crystal, symmetry, functional, remark, net magnetization [μB per atom], measured
rhombohedral IrFe7Nb8Sb8, R3m, r2SCAN meta-GGA, the magnetic order is undecided, 0.0, -
orthorhombic FeCuO2, Pmc2_1, HSE06 hybrid DFT, -, 0.0, "FeCuO2 (delafossite, rhombohedral, R-3m): saturation moment per atom 1.25 μB (powder, in a saturating field, 8 K, pulsed-field magnetization)"
hexagonal Sn4GaSb, P6_3mc, r2SCAN+rVV10, -, 0.0, -
rhombohedral Cr3VB8, R-3m, r2SCAN meta-GGA, -, 0.0, -
tetragonal BaTl2GeTe4, P-42_1c, r2SCAN meta-GGA, -, 0.0, -
monoclinic ScFeSe3, C2/m, r2SCAN+rVV10, -, 0.0, -
orthorhombic Rb3AsSe4, Pnma, HSE06 hybrid DFT, -, 0.0, -
monoclinic Ag2TeO3, P2_1/c, r2SCANh, -, 0.0, -
orthorhombic Cu2La2O5, Pmmn, r2SCAN+U, -, 0.0, -
tetragonal Al2Fe2Si3, I4/mmm, r2SCAN meta-GGA, -, 0.0, -
orthorhombic FeKSe2, Cmc2_1, r2SCAN meta-GGA, -, 0.0, -
monoclinic Ni3P2O8, P2_1/c, r2SCAN+U, -, 0.0, -
LaAlZrO5, Pbam, r2SCAN meta-GGA, -, 0.0, -
rhombohedral IrBi4O9, R3, r2SCAN meta-GGA, the magnetic order is undecided, 0.0, -
rhombohedral SnCo2NiO6, R3, r2SCAN+U+rVV10, -, 0.1, -
rhombohedral Sn2SrSb2As2, R-3m, r2SCAN meta-GGA, -, 0.0, -
triclinic NiCu3O4, P-1, r2SCAN+U, -, 0.0, -
trigonal AlNiBaSi2, P3m1, r2SCAN meta-GGA, -, 0.0, -
triclinic Sn2BaAsN, P-1, r2SCAN meta-GGA, -, 0.0, -
monoclinic Cu3AgS8, C2/m, r2SCAN+rVV10, -, 0.0, -
orthorhombic NaFeO4Se, P2_12_12_1, r2SCAN+U+rVV10, -, 0.0, -
rhombohedral Mo2WN6, R-3m, r2SCAN meta-GGA, -, 0.0, -
orthorhombic BeSi2Sb2, Pmma, r2SCAN+rVV10, -, 0.0, -
tetragonal Mo7C2, I4/mmm, r2SCAN meta-GGA, -, 0.0, -
trigonal WPtSe3, P312, r2SCAN+rVV10, -, 0.0, -
monoclinic GeTcO4, P2_1/c, HSE06 hybrid DFT, -, 0.0, -
tetragonal Mg2S2O4, I4_1/amd, r2SCAN+rVV10, -, 0.0, -
Ga8C, C2/c, r2SCAN meta-GGA, -, 0.0, -
Li2CoO3, Fddd, r2SCAN+U, -, 0.0, -
rhombohedral TcRuBiO6, R3, r2SCAN meta-GGA, -, 0.0, -
orthorhombic BiAg2Sr2As, Pmmn, r2SCAN+rVV10, -, 0.0, -
monoclinic MoCuO4, C2/c, r2SCAN+U, -, 0.2, -